First-principles data

Compound; Symmetry; Case; measured; Method; Remark; Result
intermetallic IrCo2PdGa4; C2/m; R-3m order; -; DFT-r2SCAN; -; net magnetization 0.29 Bohr magnetons per atom
PbSnSe2; P21/m; -; -; GW (G0W0 from HSE06); -; calculated lowest direct bandgap 1.073 eV
Mg2TiPb; P4/mmm; on the lattice of Mg2TiHg; -; DFT-PBEsol; -; "single-crystal elastic constant C13 51.27 GPa; single-crystal elastic constant C33 149.5 GPa; single-crystal elastic constant C44 62.24 GPa; Poisson's ratio (Hill) 0.247; isotropic aggregate V_P 4.914 km s⁻¹; transverse elastic wave velocity in the polycrystal 2.848 km s⁻¹"
manganese molybdate; C2/c; -; -; rVV10; not the ground state; lowest zone-center optical phonon frequency (negative if imaginary) 76.77 cm⁻¹
intermetallic Mg5PdIn2; I4/mmm; -0.5% biaxial strain in the (001) plane; -; DFT-r2SCAN; -; "lattice parameter along the a axis 6.176 Å; c-axis lattice parameter 8.406 Å; density 4.740 g/cc; mean nearest-neighbour (NN) spacing 3.030 Å; shortest Mg–neighbor distance in the first coordination shell 3.030 Å; largest Mg–ligand distance in the first coordination shell 3.088 Å"
Cu8SnGe; P422; +1% uniaxial strain along [110]; -; DFT-r2SCAN; -; "lattice parameter along the a axis 4.903 Å; c-axis lattice parameter 5.869 Å; density 8.238 g/cc; mean nearest-neighbour (NN) spacing 2.429 Å; shortest Cu–neighbor distance in the first coordination shell 2.386 Å; largest Cu–ligand distance in the first coordination shell 2.760 Å"
Hf6PtAl2; P-62m; +0.8% uniaxial strain along [1-100]; -; DFT-r2SCAN; -; "optical reflectivity at a wavelength of 589 nm 49.35 %; n at 589 nm 3.801; k at 589 nm 2.640; n at 193 nm 1.626; k at 193 nm 1.946"
Ge5Si5C2; Cm; -; -; PET-OMat-S (machine-learned potential); -; atomic volume 17.9 Å³/atom
intermetallic V2CoAl; Immm; -; -; WC; -; "density of states within about 0.2 eV of the Fermi energy 0.630 states/eV per atom; Fermi-surface average of v_F 2.887 10⁵ m/s"
intermetallic ZrCu4Zn; F-43m; -; -; HSE12; -; "density of states within about 0.2 eV of the Fermi energy 0.157 states/eV per atom; Hill shear modulus 60.84 GPa; aggregate Young's modulus Y (VRH) 157.7 GPa; single-crystal elastic constant C11 190.4 GPa; single-crystal elastic constant C12 98.20 GPa; single-crystal elastic constant C44 73.26 GPa"
NbMoAlC (niobium molybdenum aluminum carbide); P-3m1; -; -; HSEsol; -; density of states within about 0.2 eV of the Fermi energy 0.317 states/eV per atom
Y2TaNbO8 (yttrium tantalum niobium oxide); Pnc2; at 12 GPa; -; PBE0@PBE; -; calculated lowest direct bandgap 5.859 eV
beta-molybdenum disilicide; -; -1.5% uniaxial strain along [11-20], other dimensions held; -; DFT-HSE06; -; "mean nearest-neighbour (NN) spacing 2.538 Å; shortest Si–neighbor distance in the first coordination shell 2.533 Å; largest Si–ligand distance in the first coordination shell 2.662 Å"
Y2Co4Si3P; P4mm; -1% uniaxial strain along [110]; -; PET-OMat-S (machine-learned potential); -; atomic volume 14.3 Å³/atom
cubic sodium selenoantimonate; -; at 3 GPa; -; DFT-PBEsol; doubtful; low-frequency dielectric constant 12.5
intermetallic CoPt2Ni5; Cmmm; -; -; PBEsol+DMFT; -; "maximum dynamically screened moment of a d shell in the paramagnetic state 1.326 μB; maximum short-time (τ = 0) d-shell moment 1.789 μB; mass enhancement factor 2.270"
Cs2NaLi2Br5; P1; +3% uniaxial strain along [100]; -; GW (G0W0 from r2SCAN); -; calculated lowest direct bandgap 6.769 eV
intermetallic HfPt7; Fm-3m; -; -; PET-OMAD-S (machine-learned potential); -; E_form -0.53 eV/atom
intermetallic CaMgCu2Al2; P-3m1; -; -; DFT-PBEsol; -; calculated band gap 0.00 eV
Au2Mn; I4/mmm; -; density 15.33 g/cm³ (body-centred tetragonal, powder, Debye-Scherrer X-ray diffraction), a = 3.369, c = 8.756 Å (tetragonal); DFT-r2SCAN; -; "density 14.85 g/cc; mean nearest-neighbour (NN) spacing 2.775 Å; lattice parameter along the a axis 3.383 Å; c-axis lattice parameter 8.772 Å; ⟨d_NN⟩ (Au site, 14-fold coordination) 2.991 Å"
BeO2; Pa-3; -; -; MACE-MPA-0 (machine-learned potential); without LO-TO splitting; highest optical phonon frequency at Γ 742 cm⁻¹
Ag2S3 (silver sulfide); R-3m; -; -; SOGGA; -; calculated band gap 0.00 eV
CoPdGeSi3; R3m; -; -; DFT-PBEsol; -; bulk modulus 151 GPa
yttrium(III) selenide; P-3m1; +0.75% shear strain between [1-100] and [0001]; -; CHGNet 0.3.0 (machine-learned potential); -; "strain-induced change in total energy 0.092 meV atom⁻¹; shearing stress 0.147 GPa"
intermetallic RhRu7; Fm-3m; -; -; DFT-PBEsol; doubtful; density of states within about 0.2 eV of the Fermi energy 0.995 states/eV per atom
Ag2CuSbS4; I-42m; -; -; PET-MAD-S 1.6 (machine-learned potential); -; "Hill shear modulus 17.40 GPa; aggregate Young's modulus Y (VRH) 47.58 GPa; single-crystal elastic constant C11 69.67 GPa; single-crystal elastic constant C12 50.65 GPa; single-crystal elastic constant C13 54.55 GPa; single-crystal elastic constant C33 84.26 GPa"
In3Al2P5 (indium aluminum phosphide); R3m; -2% biaxial strain in the (11-20) plane; In3Al2P5 (alloy, P63mc): band gap 2.23 eV (nanostructure, 300 K, photoluminescence); GW (G0W0 from PBEsol); -; calculated band gap 1.32 eV
GaAl4N2P3; I-4m2; -; -; DFT-r2SCAN; doubtful: the gap is so narrow that the bands may be inverted; average electron effective mass 0.15 m₀
cadmium orthosilicate; I4/mmm; -; -; DFT-PBEsol; -; atomic volume 10.5 Å³/atom
AlBNSb; P3m1; -; -; r2SCAN+rVV10; -; atomic volume 14.8 Å³/atom
intermetallic CaTaNbCo3; I4/mmm; -; -; DFT-PBEsol; -; "single-crystal elastic constant C13 80.12 GPa; single-crystal elastic constant C33 203.6 GPa; single-crystal elastic constant C44 37.97 GPa; maximum site-projected spin moment 1.113 μB; Poisson's ratio (Hill) 0.335; isotropic aggregate V_P 4.713 km s⁻¹"
Cu2GaMnSe4 (copper gallium manganese selenide); Fmm2; -; -; DFT-r2SCAN; -; "density of states within about 0.4 eV of the Fermi energy 0.351 states/eV per atom; spin polarisation near the Fermi level 66.71 %; maximum site-projected spin moment 4.027 μB"